Calculated properties

Compound, Space group, Case, Functional, Remark, Calculated band gap [eV], experiment
Zr3MoC4, I4/mmm, -, TASK, -, 0.00, -
fcc W, -, -, AM05+SOC, -, 0.00, "W (Im-3m): band gap = 0 eV (a metal, no gap)"
Ga₅NPAs₃, Cm, external pressure of 2 GPa, GAM, -, 0.21, -
K₂NaAg₃C₆, C2/m, -, DFT-r2SCAN, -, 2.16, -
C₁₀H₁₂N₂O₈S₂, P1̄, under biaxial strain of -1% in the (001) plane, rVV10, -, 3.33, -
Ca₂Ti₂O₅, P4/mmm, -, DFT-HSE06, -, 0.00, -
α-TeO₂, -, under biaxial strain of +3% in the (001) plane, SCAN+rVV10, -, 3.14, "unstrained TeO2 (α, P41212): optical gap = 3.75 eV"
SnF₄, C2/c, -, r2SCAN+rVV10, -, 3.54, -
BaPd₄O₈, R3̄m, using the BaNi₄O₈ cell parameters, DFT-HSE06, "doubtful: a missing or small moment may come from starting with too little spin, or none", 0.00, -
Ti₂ZrTaW₄Si₄, Amm2, -, DFT-r2SCAN, -, 0.00, -
SrPbHf₂O₆, Imm2, +1.5% biaxial (100) strain at constant perpendicular cell length, DFT-HSE06, -, 4.78, -
chalcopyrite CdGeAs2, I-42d, -3.6% biaxial strain in the (100) plane, DFT-HSE06, -, 0.58, unstrained CdGeAs2 (I-42d): band gap = 0.52 eV (298 K)
NaCaScF₆, P3, -, DD-r2SCANH, -, 11.84, -
CdSiAs₂, Cm, -, sX-LDA, -, 0.00, CdSiAs2 (I-42d): band gap = 1.55 eV
Nb₃SnS₅Se₃, P3m1, external pressure of 1.5 GPa, DFT-HSE06, -, 0.00, -
InS, P63/mmc, at 8 GPa, HSE06+D3, -, 1.84, "InS (orthorhombic, Pnnm) at ambient pressure: band gap = 2.11 eV (single crystal, 10 K, optical absorption)"